Formula, Space group, Case, Functional, Remark, Result, experiment
TiNiPt2AlGa, Pmm2, "Pmm2 ordered phase, 50% dissimilar pairs", r2SCAN+rVV10, doubtful: it includes the strain energy of another functional's geometry, E_f -0.7 eV per atom, -
LiAgCu4Ga2S8, Amm2, biaxially strained by +2% in the (010) plane, r2SCAN, -, N(E) within ~0.4 eV of EF 0.647 states/eV per atom; elastic strain energy 4.033 meV atom⁻¹; average in-plane stress (tensile positive) 1.761 GPa, -
orthorhombic GeS, -, strained +3.6% in shear between [010] and [001], rev-vdW-DF2, doubtful, absorption index k at 589 nm 1.059, -
ScF3, Pm-3m, "-3% uniaxial strain along [110], other dimensions held", PBEsol, -, static dielectric constant ε0 8, -
antiperovskite Ti3AlN, -, biaxially strained by -1.5% in the (111) plane, PET-OMAD-S (machine-learned potential), -, atomic volume 13 A^3/atom, -
C4H5N3O2, P1, at 2 gigapascals, r2SCAN+D3(BJ), doubtful: it relaxed to a cell whose proportions differ from the given one's by over 8%, atomic volume 8 A^3/atom, "C4H5N3O2 (P1) at ambient pressure: volume = 9.69 Å³/atom (105 K, diffraction)"
ScAgHfSe4, Imma, -, SCAN+rVV10, doubtful: it includes the strain energy of another functional's geometry, E_f -1.3 eV per atom, -
Hf2S, P6_3/mmc, under uniaxial strain of -1.6% in the [1-100] direction, r2SCAN, -, average strain perpendicular to the loading direction 0.443 %, -
LiYO2, P4/nmm, on the lattice of LiBiO2, MGGAC, -, lowest photon energy hν with α ≥ 10 μm⁻¹ 5.701 eV; R(589 nm) 9.296 %; RI at 589 nm 1.877; absorption index k at 589 nm 0.000; RI at 193 nm 2.261; absorption index k at 193 nm 0.624, -
La8As4Sb3P, I4/mmm, under uniaxial strain of +3% in the [001] direction, SOGGA, -, elastic strain energy 11.74 meV atom⁻¹; uniaxial stress (tension positive) 4.055 GPa, -
PtNi2Ga, I-4m2, -, MS1, doubtful: it includes the strain energy of another functional's geometry, E_f -0.4 eV per atom, -
Gd3Pt2AuIn3, P-62m, in the unit cell of La3Pt2AuIn3, HSEsol, -, N(E) within ~0.2 eV of EF 0.484 states/eV per atom; spin polarisation in the vicinity of the Fermi level -11.68 %; maximum spin magnetic moment on a single atom 7.195 μ_B, -